DFT results

* rock-salt lead(II) selenide, (110)-oriented surface, 8.8 Å film: HSE06 ionization energy 5.0 eV
* orthorhombic cadmium orthostannate, (010)-oriented surface, 5.0 Å film: SevenNet-l3i5 (machine-learned potential) surface energy 0.8 J/m2
* rock-salt InN [Fm-3m], (001) surface, 11.6 Å film: revPBE (remark: doubtful) density of states within about 0.2 eV of the Fermi level 0.055 states/eV per atom
* wurtzite AlN [P63mc], neutral H interstitial, 48-atom cell: LDA net spin moment of the cell 1 μB, largest spin moment on one atom 0.401 μB
* Ag2O [Cmme], N substituting for O, under +1.6% of biaxial strain in the (110) plane, 25% N: PBEsol lattice constant a 6.286 Å, lattice constant b 6.758 Å, lattice constant c 4.779 Å, mean distance from the doped site to its 4 nearest neighbours 1.993 Å, change in volume per atom -2.254 %
* Ca2Mg2CdO5 [Immm]: rSCAN computed band gap 2.8 eV
* In₆Ga₂Se₅S₃ [Pm, no. 6], Se-site Br (BrSe) (site 1 of 5), 20% Br: revPBE+D3(BJ) (remark: doubtful) net spin moment of the cell 0.000 μB, largest spin moment on one atom 0.000 μB
* TiTaC2 [P4/mmm], (110) surface, 6.6 Å film: PET-MAD-S 1.6 (machine-learned potential) surface energy 1.8 J/m2
* Si₃GeN₄O₂ [P1, no. 1]: SCAN (remark: doubtful) hole mass (harmonic mean over directions) 2.819 m_e
* MgHf₂Zr [Pmm2, no. 25], neutral antisite Zr on the Hf sublattice (ZrHf) (site 3 of 4), 24-atom cell: PBEsol mean outward shift of the defect site's first shell of neighbours 0.006 Å, largest shift of a host atom 0.015 Å
* Ba₃Sr₂CdO₆ [Pmmm, no. 47]: PBE+D3 volume 19 Å³/atom
* InGaSSe [P3m1, no. 156]: PBE+D3(BJ) mean electron mass 0.13 m_e
* O3-type NaCrS2 [R-3m], (11-20) surface, 5.3 Å film: r²SCAN surface energy 1.1 J/m2
* iron palladium [R3̄m, no. 166], (112̄0)-oriented surface, 6.7 Å film: LDA work function 4.5 eV
* copper chromium disulfide [R3m, no. 160], neutral antisite S on the Cu sublattice (SCu), under +3% of biaxial strain in the (0001) plane, 28-atom cell: WC computed widest gap near the Fermi level 0.225 eV, computed gap between filled and empty levels 0.225 eV; vs experiment: CuCrS2 (R3m): band gap = 0.83 eV (nanostructure, UV-vis-NIR absorption)
* Ta2NbWMo2 [Cmm2], Hf substituting for Nb, 1 in 4: r²SCAN substitution energy 0.6 eV